compound  symmetry  system  theory  remark  result  experiment
indium  R3̄m  -  PET-OMat-S (machine-learned potential)  -  volume 27.7 Å³/atom  In (I4/mmm): volume 25.49 Å³/atom (diffraction)
perovskite potassium magnesium fluoride  Pm3̄m  -  PBEsol  -  calculated widest gap near the Fermi level 7.217 eV; calculated gap between filled and empty levels 7.217 eV  -
WHfSe₂Te₂  P6̄m2  Sb_{Te} center, 1/8 substitution  rev-vdW-DF2  doubtful: it includes the strain energy of another functional's geometry  substitution energy 1.09 eV  -
TaVSe₈  P422  -  PET-OMat-S (machine-learned potential)  -  shear modulus (Hill average) 31.29 GPa; Young's modulus (Hill average) 76.98 GPa; elastic constant C11 106.6 GPa; elastic constant C12 25.04 GPa; elastic constant C13 19.26 GPa; elastic constant C33 90.02 GPa  -
alpha-quartz silica (0001) surface  P3₁21  d_slab = 5.5 Å  non-SCC DFTB (tight binding)  -  surface energy 1.60 J/m2  SiO2 (quartz, P3121): mean surface energy 0.78 J/m² (powder)
Sr₄AlTaO₈  C2/m  -  PBEsol  doubtful: it includes the strain energy of another functional's geometry  formation energy -3.07 eV/atom  -
zirconium nitride  -  (101̄0)-oriented slab, around 8 Å in thickness  LDA  -  work function 3.61 eV  -
wurtzite silver bromide (112̄0) surface  -  d_slab = 17.4 Å  PBE  -  ionization energy 6.06 eV  AgBr (Fm-3m): ionisation energy 6 eV (p-type)
rock-salt BaS  Fm-3m  N substituting for S, 12.5% N  r2SCAN  -  net spin moment of the cell 1 μB; largest spin moment on one atom 0.939 μB  -
Ba6N2AsP  Fm-3m  -  PET-OMAD-S+D3(BJ) (machine-learned potential)  -  bulk modulus 49 GPa  -
LiCoAs  P4/nmm  -  r2SCAN  -  density of states within about 0.4 eV of the Fermi level 0.618 states/eV per atom  -
NbS2Cl2  C2/m  neutral S-on-Cl antisite, 30-atom cell, from the pure elements  PBE+D3(BJ)  -  formation energy 1.59 eV  -
zinc-blende SiGe  F-43m  (110) surface, 5.9 Å film, hydrogen-capped  SevenNet-l3i5 (machine-learned potential)  -  surface energy relative to the bulk and H2 molecules 0.279 J/m²  -
CsCl-type ZrRu  -  -  PBE  -  lattice constant a 3.269 Å  a = 3.25 Å (CsCl type)
ordered RuGe₀.₅Si₀.₅ (001) surface  P2₁  d_slab = 14.5 Å  LAK  -  calculated band gap 0.00 eV  bulk RuGe0.5Si0.5 (alloy, P213): band gap 0.2 eV (electrical transport)
AgSb₂AlSe₅  P3m1  two-dimensional crystal, 1 layer thick  rev-vdW-DF2  -  formation energy -0.31 eV/atom  -
Ta3As2P  Imm2  (010) surface, 5.1 Å film  PBEsol  -  density of states within about 0.2 eV of the Fermi level 0.715 states/eV per atom  -
ordered Al₀.₅Ga₀.₅N  Pmc2₁  -  PBE  doubtful: it includes the strain energy of another functional's geometry  energy of mixing from GaN and AlN in the P63mc structure 0.508 meV/atom  -
AlB2-type VB2  P6/mmm  P substituting for B, 1 in 16  PBE  -  density of states within about 0.4 eV of the Fermi level 0.474 states/eV per atom  -
ordered NbW₀.₅Mo₀.₅S₄  P3m1  Ta_{Nb} center (site 1 of 2), dopant: Ta, 25%  PBE+D3(BJ)  -  lattice constant a 3.224 Å; lattice constant c 23.95 Å; mean distance from the doped site to its 6 nearest neighbours 2.451 Å; change in volume per atom 0.057 %  -
1T-hafnium disulfide  -  Sᵢ⁰ center, in-plane strain: -1% biaxial, plane: (0001), cell size: 27 atoms, μ_Hf at the Hf-rich limit  LDA  -  formation energy 4.22 eV  -
α-BeCl2  Ibam  neutral Be vacancy, 30-atom cell  r2SCAN+D3(BJ)  -  mean outward shift of the defect site's first shell of neighbours -0.072 Å; largest shift of a host atom 0.223 Å  -
zinc-blende BP  F-43m  (110) surface, 9.6 Å film  LAK  -  ionization energy 5.90 eV  -
TiVSi₄  F222  -  PET-MAD-S 1.6 (machine-learned potential)  -  volume 13.1 Å³/atom  -
NbSi2  P3212  neutral Nb vacancy, 27-atom cell, Nb-rich  MACE-MPA-0 (machine-learned potential)  -  formation energy 3.55 eV  -
Hg2ZnTe3  C2  -  r2SCAN  -  lattice constant a 7.397 Å; lattice constant b 4.869 Å; lattice constant c 10.33 Å  -
NbMoW₂Se₈  Pmm2  -  rVV10  -  volume 21.7 Å³/atom  -
Fe₂CoMn (110) surface  P4/mmm  d_slab = 7.8 Å  PBEsol  -  density of states within about 0.2 eV of the Fermi level 1.260 states/eV per atom; spin polarisation near the Fermi level 5.31 %; largest spin moment on one atom 2.516 μB  -
ordered HfSi₀.₅Ge₀.₅O₄  Cm  -  r2SCAN  -  mean electron effective mass 0.75 m_e  -
ordered SrHf₀.₅Ti₀.₅O₃  Fm3̄m  -  PBE  -  static dielectric constant 151.6  SrHf0.5Ti0.5O3 (alloy): static permittivity 62.8 (epitaxial film, grown at 750 °C)
ordered MgS₀.₆Se₀.₄ (010) surface  Cm  d_slab = 4.1 Å  r2SCAN  -  ionization energy 6.88 eV  -
zinc-blende scandium nitride  F4̄3m  Cd_{Sc} center, 1/16 substitution  PET-OMat-S+D3(BJ) (machine-learned potential)  -  substitution energy 5.05 eV  -